Simulation summary

Within GGA-PBEsol, MgPtPdGa [No. 47] (remark: without LO-TO splitting) is found to have a highest optical phonon frequency at Γ of 301 cm^-1.
SrSnF6 [No. 149] (+5.4% shear strain between [11-20] and [1-100]) was studied in SevenNet-l3i5 (machine-learned potential), where its E_strain equals 1.210 meV atom⁻¹ and its shear stress component equals 0.401 GPa.
Within HSE, NaIF [I4/mmm] is found to have a volume of 24.5 A^3/atom.
Within r²SCAN, MoSi2-type Au2Al [No. 139] (+3% biaxial strain in the (110) plane) is found to have an a-axis lattice constant of 3.332 angstrom, a length of lattice vector c of 9.055 angstrom, a calculated density of 13.94 g/cc, an average nearest-neighbor distance of 2.669 angstrom, a shortest bond length from Al to its first coordination sphere of 2.669 angstrom and a maximum first-shell bond length around aluminum of 3.332 angstrom.
Within DD-r2SCANH, MgZn7O8 [P3m1] (-1.5% biaxial strain in the (0001) plane) is found to have a calculated VBM–CBM gap of 3.81 eV.
CsNaSe [P-6m2] (on the lattice of CsNaS) was studied in HSE, where its average nearest-neighbor distance equals 3.053 angstrom and its mean bond length between the Se site and its 3 nearest neighbours equals 2.715 angstrom.
Within GGA-PBEsol, V2AlZn2 [No. 1] is found to have an average DOS within approximately ±0.4 eV of the Fermi level of 0.772 states/eV per atom and an ω_max(Γ) of the simulation cell of 342.9 cm^-1.
Ba4PI4Br [No. 12] was studied in r²SCAN, where its ΔHf equals -2.07 eV/atom.
Within r²SCAN, CaMgZn2Cd [No. 119] is found to have a lowest optical phonon frequency at Γ (imaginary shown as negative) of 94.96 cm^-1.
Cd2HgZn3S6 [P3m1] (+2% biaxial strain in the (10-10) plane) was studied in HSEsol+SOC, where its calculated VBM–CBM gap equals 1.56 eV.
Within HSE, K2CdSiS3Te [No. 8] (on the lattice of Ag2CdSiS3Te) is found to have a lowest optical phonon frequency at Γ (imaginary shown as negative) of -31.22 cm^-1.
Within GGA-PBEsol, Ir2RhAl3 [Cmmm] (+1% biaxial strain in the (001) plane) is found to have a volume of 13.4 A^3/atom.
Within GGA-PBEsol, VMo4 [No. 166] is found to have an elastic constant C33 of 395.4 GPa, an elastic constant C44 of 138.5 GPa, a ν_VRH of 0.308, an aggregate compressional wave velocity VP of 6.589 km s⁻¹, a polycrystalline shear wave velocity of 3.473 km s⁻¹ and a θD from the mean sound velocity of 470.6 K.
As measured, Mg2GeO4 (Fd-3m) at ambient pressure has a volume of 10.01 Å³/atom (diffraction). Within rigid-ion Morse (force field), γ-Mg2GeO4 (at 9 GPa) is found to have a volume of 9.9 A^3/atom.
Within LDA, Li2Sc2Se3Te [No. 5] is found to have a me* of 1.03 m0.
GaAlSe3 [No. 9] was studied in r²SCAN, where its ΔHf equals -0.85 eV/atom.
Within GGA-PBEsol, Cs2PbCl2At2 [No. 139] (-1% uniaxial strain along [110]) is found to have a volume of 43.5 A^3/atom.
Cu3Sn4 [No. 12] (+3.38% shear strain between [100] and [010]) was studied in HSE12, where its calculated VBM–CBM gap equals 0.00 eV.
BaSnN2 [I-42d] was studied in mBEEF, where its volume equals 18.8 A^3/atom.
BaMgCdGe2 [No. 22] was studied in GGA-PBEsol, where its volume equals 24.1 A^3/atom.
Within r²SCAN, Lu2C3N6 [No. 167] is found to have a lowest optical phonon frequency at Γ (imaginary shown as negative) of 51.91 cm^-1, a mean high-frequency relative permittivity of 3.631, a directionally averaged long-wavelength refractive index of 1.906 and a Δn (ne − no) of 0.555.
Ba2NI [No. 166] was studied in r²SCAN, where its ΔHf equals -1.35 eV/atom.
ordered Mg0.8Zn0.2Se [No. 160] was studied in r²SCAN (remark: without LO-TO splitting), where its highest optical phonon frequency at Γ equals 336 cm^-1.
CaPtSiN [No. 129] was studied in PET-OMAD-S (machine-learned potential), where its volume equals 15.7 A^3/atom.